crystal, symmetry, case, method, remark, result, lab value
RbYS2, No. 166, -, LDA, without LO-TO splitting, highest-frequency Γ mode without LO–TO splitting 276 1/cm, -
TiRu2Al, No. 123, -, PBEsol, -, average volume per atom 13.6 Å3/atom, -
GaScAl2N4, No. 166, -, PBE, -, harmonic mean of the directional hole effective masses 0.690 m0, -
γ-MoC, -, +1.5% [11-20] uniaxial strain, PBEsol, -, electron-phonon coupling constant λ 0.177; electron mean free path at 300 K 22.53 nm, unstrained MoC (phase not stated): electron–phonon coupling constant 0.67
ScInN2, P4/mmm, -, GW (G0W0 from PBE), -, calculated energy gap 1.18 eV, -
AlB2-type TiB2, P6/mmm, -, PBEsol, -, average DOS within approximately ±0.2 eV of the Fermi level 0.126 states/eV per atom; isotropic shear modulus μ (Hill approximation) 271.2 GPa; Young's modulus E in the Hill approximation 607.1 GPa; elastic stiffness coefficient c11 678.4 GPa; elastic stiffness coefficient c12 69.95 GPa; elastic stiffness coefficient c13 109.9 GPa, "shear modulus 263 GPa, Young's modulus 540 GPa (ceramic, density 4.5 g/cm3), C11 690 GPa (single crystal), C12 48 GPa (single crystal, dynamic resonance), C13 98.4 GPa (single crystal, 300 K, rectangular parallelepiped resonance)"
wurtzite AlN, No. 186, -, PBEsol, without LO-TO splitting, highest-frequency Γ mode without LO–TO splitting 718 1/cm, "AlN (F-43m): highest zone-centre phonon 646 cm⁻¹ (film, infrared spectroscopic ellipsometry)"
KI, Pm-3m, -, LDA, -, CBM effective mass 0.27 m0, "KI (Fm-3m): electron mass 0.536 m_e (polaron mass, cyclotron resonance)"
C, Fd-3m, at 10 GPa, PET-OMAD-S (machine-learned potential), -, "direction-averaged lattice contribution to the thermal conductivity at 300 K 2194 W m-1 K-1; mean phonon thermal conductivity κph at 300 K, excluding phonon-isotope scattering 2888 W m-1 K-1", "C (diamond, Fd-3m) at ambient pressure: thermal conductivity 2000 W/(m K) (type I)"
macedonite (PbTiO3), -, (001) plane strained biaxially by -1.6%, PBEsol, -, average volume per atom 13.0 Å3/atom, "unstrained PbTiO3 (P4mm): volume 12.67 Å³/atom (158 K, diffraction)"
Na2HgO2, No. 139, (001) plane strained biaxially by -3%, PBEsol, -, cell length a 3.306 Å; lattice parameter c 13.42 Å; calculated density 6.305 g cm⁻³; mean distance to the closest neighbouring atom 2.133 Å; perpendicular strain ε⊥ along the (001) normal 0.881 %, "unstrained Na2HgO2 (I4/mmm): a = 3.413, c = 13.3 Å (diffraction)"
TaP, No. 109, under an applied pressure of 8 GPa, PBEsol, -, incompressibility 252 GPa, TaP (I41md) at ambient pressure: bulk modulus 225 GPa (synchrotron XRD in a diamond anvil cell)
NiAs-type IrSn, P63/mmc, +1.6% biaxial strain in the (0001) plane, PET-OMat-S (machine-learned potential), -, elastic strain energy 6.136 meV atom⁻¹; mean in-plane stress (negative in compression) 2.918 GPa, -
rutile SnO2, -, (001) plane strained biaxially by +1.5%, PBEsol, without LO-TO splitting, highest-frequency Γ mode without LO–TO splitting 709 1/cm, "unstrained SnO2 (rutile, P42/mnm): highest zone-centre phonon 779.5 cm⁻¹ (powder, 80 K, Raman spectroscopy)"
φ-AgIn2, -, (001) plane strained biaxially by +1%, r2SCAN, -, average DOS within approximately ±0.2 eV of the Fermi level 0.393 states/eV per atom; mean in-plane stress (negative in compression) 1.055 GPa, -
Ge3Si, No. 115, -, r2SCAN, -, average volume per atom 22.1 Å3/atom, -
B1 SrSe, -, under +6.75% shear between [001] and [110], PBEsol, -, mean distance to the closest neighbouring atom 3.099 Å; minimum distance from Sr to its nearest neighbors 3.099 Å; d_max from Sr to its first coordination shell 3.099 Å, -
zinc-blende ZnS, No. 216, under an applied pressure of 3 GPa, PBEsol, -, elastic stiffness coefficient c44 48.52 GPa; ν (Hill average) 0.337; longitudinal wave velocity of the polycrystalline aggregate 5.630 km/s; polycrystalline transverse sound velocity 2.790 km/s; Debye temperature from elastic wave velocities 352.5 K, "ZnS (F-43m) at ambient pressure: Debye temperature 339 K (calorimetric, low-temperature heat capacity); ZnS (sphalerite, F-43m) at ambient pressure: Poisson's ratio 0.31, transverse speed of sound 2.56 km/s; ZnS (zincblende, F-43m) at ambient pressure: C44 46.1 GPa (300 K); ZnS (β, F-43m) at ambient pressure: longitudinal speed of sound 5.51 km/s"
Ru4Al3Si, No. 229, -, LDA, -, longitudinal wave velocity of the polycrystalline aggregate 7.056 km/s; polycrystalline transverse sound velocity 3.896 km/s; Debye temperature from elastic wave velocities 554.9 K, -
MgAg2In, No. 225, -, r2SCAN, -, average DOS within approximately ±0.2 eV of the Fermi level 0.196 states/eV per atom; average vF 14.87 10⁵ m/s, -
AlBN2, R3m, +1.6% biaxial strain in the (0001) plane, SevenNet-0 (machine-learned potential), -, elastic strain energy 6.639 meV atom⁻¹; mean in-plane stress (negative in compression) 7.827 GPa, -
wurtzite SiC, -, -, PET-OMat-S (machine-learned potential), -, average volume per atom 10.5 Å3/atom, volume 10.34 Å³/atom (diffraction)
Cd2STe, No. 115, (001) plane strained biaxially by +1.5%, PBEsol, -, average volume per atom 29.5 Å3/atom, -
scheelite-type ZrGeO4, -, -, PBE, doubtful, harmonic mean of the directional hole effective masses 1.526 m0, -
Au2CuAl, I-4m2, -, r2SCAN, -, enthalpy of formation -0.25 eV per atom, -
CaCuO2, P4/mmm, at 10 GPa, r2SCAN, -, calculated energy gap 0.00 eV, CaCuO2 (P4/mmm) at ambient pressure: band gap 1.5 eV
TaNbP2, No. 123, -, PBEsol, -, lowest ω_opt(Γ) (< 0 if imaginary) -136.5 1/cm, -
YAlN2, No. 156, (0001) plane strained biaxially by -1%, PBEsol, -, cell length a 3.425 Å; lattice parameter c 5.497 Å; calculated density 4.279 g cm⁻³; mean distance to the closest neighbouring atom 1.974 Å; minimum distance from Y to its nearest neighbors 2.136 Å; d_max from Y to its first coordination shell 2.327 Å, -
LiBGeO4, I-4, +1.6% biaxial strain in the (001) plane, WC, doubtful, harmonic mean of the directional hole effective masses 4.149 m0, -
cristobalite-like BPO4, -, (110) plane strained biaxially by +1%, MACE-MPA-0 (machine-learned potential), -, average volume per atom 11.3 Å3/atom, unstrained BPO4 (I-4): volume 10.38 Å³/atom (diffraction)
Lu, P63/mmc, -, WC, -, average DOS within approximately ±0.2 eV of the Fermi level 1.634 states/eV per atom; average vF 3.053 10⁵ m/s, -
LaAu2B2, I4/mmm, on the lattice of LaCo2B2, PBE, -, calculated energy gap 0.00 eV, -